Ge2 O7 Ti2 (space group C2/m) | DFT-PBEsol (remark: without LO-TO splitting) | top zone-centre optical mode: 972 cm⁻¹
Al1 Pd3 (space group I4/mcm) | EAM (force field) (remark: doubtful) | longitudinal wave velocity of the polycrystalline aggregate: 4.713 km/s | shear sound speed (polycrystalline): 2.137 km/s | θD from elastic constants: 289.9 K
Hf3Cu (space group P4/mmm) | DFT-r2SCAN | room-temperature resistivity: 51.5 μΩ-cm
Ge1 Pd1 Y2 (space group Amm2) | PET-OMat-S (machine-learned potential) (remark: without LO-TO splitting) | top zone-centre optical mode: 187 cm⁻¹
Hg3 S1 Te2 (space group P63mc) | DFT-r2SCAN | calculated band gap Eg: 0.00 eV
MoRh2Zn (space group P4/mmm) | vdW-DF-cx | min. optical phonon freq. at Γ (imag. as negative): 135.1 cm⁻¹
half-Heusler HfCoBi | DFT-PBEsol | direction-averaged hole mass mh (harmonic mean): 0.394 m_0 | shear modulus (VRH average): 72.23 GPa | VRH Young's modulus: 184.4 GPa | C11: 264.2 GPa | C12: 74.57 GPa
Ge1 Hf1 O8 Si2 (space group Cmm2), P = 3 GPa | r2SCAN-L | atomic volume: 9.3 Å³ per atom
Ti2MoAu (space group Fm-3m) | r2SCAN+SOC | density of states within about 0.2 eV of the Fermi energy: 0.882 states/eV per atom | mean carrier speed at the Fermi energy: 3.082 10⁵ m/s
Ir1 Li1 S2 (space group P-3m1) | DFT-PBEsol | static εr: 16.2
AgAlO2 (space group Pna21) | DFT-r2SCAN | atomic volume: 12.7 Å³ per atom [experiment: volume 12.73 Å³/atom (diffraction)]
Mg4 S4 Te1 Zn1 (space group Imm2) | DFT-HSE06 (remark: doubtful) | direction-averaged hole mass mh (harmonic mean): 0.572 m_0